First-principles data

- NaAuHfO$_{3}$ (C2/m, no. 12), no spin: DFT (r2SCAN) volume per atom 14.3 Å3/atom
- Co$_{2}$BeB (P-6m2, no. 187): DFT (r2SCAN) volume per atom 8.7 Å3/atom
- B$_{6}$As (Cmcm, no. 63): DFT (r2SCAN) volume per atom 9.3 Å3/atom
- Ti$_{9}$N (Cmmm, no. 65): DFT (r2SCAN) volume per atom 15.8 Å3/atom
- TiNiH3 (Cmcm): DFT (r2SCAN) volume per atom 6.8 Å3/atom
- denningite-type MnTe$_{2}$O$_{5}$: r2SCAN+U volume per atom 15.7 Å3/atom [lab value: volume 15.85 Å³/atom (diffraction)]
- WO$_{3}$ (P31c, no. 159): r2SCAN+rVV10 volume per atom 14.6 Å3/atom [lab value: WO3 (P21/c): volume 13.22 Å³/atom (diffraction)]
- LaTaN2S (P4mm): r2SCAN+D4 volume per atom 17.9 Å3/atom
- monoclinic magnesium iron indium nitride Mg3FeInN4 (No. 14): DFT (r2SCAN) volume per atom 12.3 Å3/atom
- Mn$_{4}$Si$_{3}$ (I222, no. 23): DFT (r2SCAN) volume per atom 12.8 Å3/atom
- Li2B3O2N2F (Cmc21): DFT (r2SCAN) volume per atom 6.7 Å3/atom
- BiMoS$_{3}$ (P2$_{1}$, no. 4): r2SCAN+rVV10 volume per atom 22.7 Å3/atom